DFT results

Task: estimate the r2SCAN0 result for Sc2GaAl2N5 (space group R-3m) (on the lattice of Sc2InAl2N5).
Answer: computed smallest direct gap 3.717 eV

Task: estimate the rev-vdW-DF2 result for 1T-hafnium(IV) selenide (space group No. 164).
Answer: computed smallest direct gap 1.391 eV
As measured, it has a smallest direct gap of 2.02 eV (1T, reflectivity).

Task: estimate the evGW0@r2SCAN result for Ag₂HgSnS₃Se (space group No. 8).
Answer: computed smallest direct gap 0.616 eV

Task: estimate the HSE result for Au₂Al₂Se₃Te (space group No. 5).
Answer: computed smallest direct gap 1.917 eV

Task: estimate the DD-r2SCANH result for ZrSe₂I₂ (space group No. 12) (+2% biaxial strain in the (001) plane, other dimensions held).
Answer: computed smallest direct gap 2.456 eV

Task: estimate the r2SCAN+SOC result for InGaB₂As₄ (space group No. 38).
Answer: computed smallest direct gap 0.259 eV

Task: estimate the PBEsol+D3 result for β-cristobalite-type germanium oxide (space group No. 122) (+2.4% uniaxial strain along [001], other dimensions held).
Answer: computed smallest direct gap 3.997 eV
In the lab, unstrained GeO2 (rutile, P42/mnm) shows a band gap of 4.68 eV.

Task: estimate the HISS result for Hf₂SnS₂Se₄ (space group No. 156) (-3% biaxial strain in the (0001) plane).
Answer: computed smallest direct gap 2.162 eV

Q: What does HSE give for rock-salt MgSe (space group Fm-3m) (-2.25% uniaxial strain along [111])?
A: The computed smallest direct gap is 3.459 eV.
Experimentally, unstrained MgSe (zincblende, F-43m) has a band gap of 4.0 eV.

Task: estimate the TASK result for Na₂ZnSnSTe₃ (space group No. 8) (on the lattice of Ag2ZnSnSTe3).
Answer: computed smallest direct gap 1.232 eV

Q: What does HSE give for Pb₂SSe (space group No. 12) (-2% biaxial strain in the (001) plane)?
A: The computed smallest direct gap is 0.716 eV.
In the lab, unstrained PbS0.5Se0.5 (alloy, Fm-3m) shows a band gap of 0.33 eV (300 K).

Q: What does B3PW91 give for ScInGa2N4 (space group C2/m)?
A: The computed smallest direct gap is 3.337 eV.

Q: What does HSEsol give for Fr₂AsOCl₄F (space group No. 107)?
A: The computed smallest direct gap is 3.448 eV.

Q: What does SOGGA give for CdSiN₂ (space group No. 122) (-1.2% biaxial strain in the (001) plane)?
A: The computed smallest direct gap is 2.353 eV.

Task: estimate the HSE result for wurtzite GaP (space group P63mc) (+1.5% biaxial strain in the (10-10) plane, other dimensions held).
Answer: computed smallest direct gap 2.115 eV
Experiment gives GaP (P63mc) a band gap of 2.19 eV (nanostructure, film, 10 K, photoluminescence excitation).

Q: What does HSE give for FrKBr₂ (space group No. 166) (on the lattice of FrKI2)?
A: The computed smallest direct gap is 4.726 eV.

Q: What does DD-r2SCANH give for NaLiZnSnSe₄ (space group No. 7)?
A: The computed smallest direct gap is 3.072 eV.

Q: What does rSCAN give for SrAl₂Se₄ (space group No. 97)?
A: The computed smallest direct gap is 3.668 eV.

Q: What does r2SCAN0 give for Ga₂AlTe₃ (space group No. 12) (+1.2% uniaxial strain along [010])?
A: The computed smallest direct gap is 2.667 eV.

Task: estimate the PBEsol+U result for Zn₂Ga₂O₅ (space group No. 160).
Answer: computed smallest direct gap 1.648 eV

Q: What does DD-RSH-CAM give for Rb2SrCd2S4 (space group C2/m) (-1% biaxial strain in the (001) plane)?
A: The computed smallest direct gap is 3.676 eV.

Q: What does HSE give for SrSnSe₂ (space group No. 8)?
A: The computed smallest direct gap is 0.783 eV.

Q: What does DFT-LDA give for NaMg₄As₃ (space group No. 166)?
A: The computed smallest direct gap is 0.744 eV.

Task: estimate the r²SCAN result for CaSnC4N4S4 (space group C2).
Answer: computed smallest direct gap 3.088 eV